Calculated properties

hybrid DFT (HSE06) predicts that MnNi2Cu (space group I4/mmm) has a calculated E_gap of 0.00 eV. v2-sregTM gives rhombohedral Cu6Se3SCl4 (space group #146) a calculated E_gap of 0.00 eV. HSE12 gives the (010) surface plane of monoclinic Rb2CaSn2Se4 (space group #12) (6.2 Å film) (remark: doubtful: the cell's symmetry or starting geometry may have kept it from a lower structure) a calculated E_gap of 2.56 eV. DFT (r2SCAN) predicts that orthorhombic BeSiN2 (space group Pna21) has a calculated E_gap of 5.81 eV. DFT-PBEsol gives a slab cut parallel to the (010) plane of Pd6Cu5Ge (about 13 Å thick (on the ordered crystal's own axes), with Ni for the outermost Cu) a calculated E_gap of 0.00 eV. GAM gives Ta5Nb3N12 (space group Pm) a calculated E_gap of 0.00 eV. DFT (r2SCAN) gives the (001) surface of MgNb2S4 (space group Pnnm) (5.0 Å film) (remark: doubtful: the gap is so narrow that the bands may be crossed or inverted) a calculated E_gap of 0.03 eV. DFT-PBEsol predicts that RbMnVBr6 (space group P312) has a calculated E_gap of 0.00 eV. HSEsol predicts that the (110) surface plane of tetragonal TiCu8 (space group #139) (10.9 Å film) has a calculated E_gap of 0.00 eV. hybrid DFT (HSE06) gives triclinic BaGe7As6P6 (space group #2) a calculated E_gap of 1.39 eV. HSEsol gives the (11-20) surface plane of rhombohedral Ca4Mg3 (space group #148) (14.9 Å film) a calculated E_gap of 0.00 eV. hybrid DFT (HSE06) predicts that monoclinic Na5AuCl4 (space group #12) has a calculated E_gap of 3.25 eV. DD-RSH-CAM gives monoclinic GaBAl3N5 (space group #8) a calculated E_gap of 5.14 eV. DFT (r2SCAN) gives a 2D sheet of monoclinic NbW4S10 (space group #8) (2 layers) a calculated E_gap of 0.00 eV. DFT-PBEsol predicts that the (10-10) surface of CsKNa2Te2 (space group P-3m1) (13.9 Å film) has a calculated E_gap of 1.31 eV. WC predicts that the (110) surface plane of tetragonal MgRh2Al (space group #123) (8.5 Å film) has a calculated E_gap of 0.00 eV. HISS predicts that orthorhombic ZrFe4SiGe (space group #65) has a calculated E_gap of 0.00 eV. hybrid DFT (HSE06) gives Co2VGe2 (space group I4/mmm) a calculated E_gap of 0.00 eV. hybrid DFT (HSE06) predicts that monoclinic Ti2NiAs (space group #11) has a calculated E_gap of 0.00 eV. BEEF-vdW gives the (100) surface plane of tetragonal BaAgSF (space group #129) (8.4 Å film) a calculated E_gap of 1.40 eV. hybrid DFT (HSE06) predicts that a slab cut parallel to the (010) plane of LaCo2Zn5 (about 7 Å thick (on the ordered crystal's own axes), with Ga for the outermost Zn) has a calculated E_gap of 0.00 eV. HSEsol predicts that the (001) surface plane of orthorhombic NbVSi (space group #62) (11.8 Å film) has a calculated E_gap of 0.00 eV. hybrid DFT (HSE06) gives the (10-10) surface plane of trigonal WTiC2 (space group #157) (14.8 Å film) a calculated E_gap of 0.00 eV. DFT-PBEsol gives the (10-10) surface of Ta2W9Mo (space group P-3m1) (11.6 Å film) a calculated E_gap of 0.00 eV. DFT (r2SCAN) predicts that tetragonal CaRhSiN (space group #129) has a calculated E_gap of 0.00 eV. hybrid DFT (HSE06) predicts that zinc-blende ScN (space group F-43m) has a calculated E_gap of 3.64 eV. When ScN (Fm-3m) is measured, the band gap is 0.9 eV. DFT-PBEsol predicts that the (11-20) surface plane of rhombohedral SrCuBi (space group #160) (9.1 Å film) (remark: doubtful: the gap is so narrow that the bands may be crossed or inverted) has a calculated E_gap of 0.14 eV. hybrid DFT (HSE06) gives antiferrodistortive strontium titanium oxide a calculated E_gap of 3.35 eV. Measurements on it find a band gap of 3.22 eV (perovskite, single crystal, 8 K, photoluminescence). HSE12 predicts that the (101) surface of Fr2PoCl4Br2 (space group I4/mmm) (12.4 Å film) has a calculated E_gap of 4.23 eV. HISS gives Ca3Cu4Ga4 (space group I-43m) a calculated E_gap of 0.00 eV. DFT (r2SCAN) predicts that a (100) film of Sr2Pd2Bi3 (about 11 Å thick (on the ordered crystal's own axes), with As for the outermost Bi) has a calculated E_gap of 0.00 eV. hybrid DFT (HSE06) predicts that NaIn2I3 (space group Immm) has a calculated E_gap of 2.25 eV.